Computed values

Q: What does DFT-PBEsol give for the point defect Mg_Zn in Y₄CuZn₂Ga (R-3m) (1 in 8)?
A: The density of electronic states g(E) within roughly 0.4 eV on either side of the Fermi level is 0.860 states/eV per atom.

Task: estimate the DFT (r2SCAN) result for the point defect Au_Hf in HfWSi (Pnma) (1 in 8).
Answer: substitutional energy 3.18 eV

Q: What does DFT (r2SCAN) give for BaPtAuBiSb (P2₁/m)?
A: The volume is 26.5 Å^3/atom.

Task: estimate the MS0 result for the neutral point defect Sb_S in Sb₄Te₂S (R-3m) (28-atom cell).
Answer: theoretical E_gap (HOMO-LUMO) 0.000 eV

Q: What does SevenNet-0 (machine-learned potential) give for Ca₄Co₄B₃C (I4mm)?
A: The heat of formation is -0.29 eV per atom.

Task: estimate the HISS result for the (001) surface of InNbO₄ (C2/m) (13.3 Å film) (remark: doubtful: it includes the strain energy of another functional's geometry).
Answer: surface energy σ 1.01 J/m²

Q: What does WC give for the point defect P_Mg in MgAl₂O₄ (Cmcm) (25% P)?
A: The theoretical E_gap (HOMO-LUMO) is 0.854 eV.

In the lab, CsB3H3 (Fm-3m) shows a = 9.564 Å (crystal structure determination).
Q: What does DFT (r2SCAN) give for CsB₃H₃ (Fm-3m)?
A: The cell parameter a is 9.565 Å.

Task: estimate the DFT-PBEsol result for the (11-20) surface of HCoOCl (P6₃mc) (8.2 Å film).
Answer: VBM depth below vacuum 5.41 eV

Task: estimate the HSE06+D3(BJ) result for the point defect Cl_Te (site 3 of 3) in monoclinic GaTe (1 in 18) (remark: doubtful: it includes the strain energy of another functional's geometry).
Answer: substitutional energy 0.85 eV

Task: estimate the DFT-PBEsol result for the (010) surface of Ru3Co2Cu (Amm2) (6.6 Å film).
Answer: workfunction 4.63 eV

Experiment gives InSe (R3m) a work function of 4.5 eV ((001) face, XPS secondary-electron cutoff).
Q: What does TASK give for the (001) surface of rock-salt InSe (Fm-3m) (11.6 Å film) (remark: doubtful)?
A: The workfunction is 4.02 eV.

Q: What does hybrid DFT (HSE06) give for a neutral Ti vacancy (site 1 of 5) in Ti12PtIn3 (P4/mmm) (32-atom cell, from the pure elements) (remark: doubtful: it includes the strain energy of another functional's geometry)?
A: The defect formation energy is 1.05 eV.

Task: estimate the DFT (r2SCAN) result for the neutral point defect V_Co in Ru₂CoNi₂Al₃ (R3m) (32-atom cell, from the pure elements).
Answer: defect formation energy 1.22 eV

Q: What does optPBE-vdW give for the point defect Sn_In in Pt₇In (Fm-3m) (1 in 4) (remark: doubtful)?
A: The substitutional energy is 0.08 eV.

Q: What does HSE12 give for a thin film exposing the (100) face of SrMnSi (about 10 Å thick (on the ordered crystal's own axes), with Ca for the outermost Sr)?
A: The total magnetic moment per atom is 1.09 μB per atom.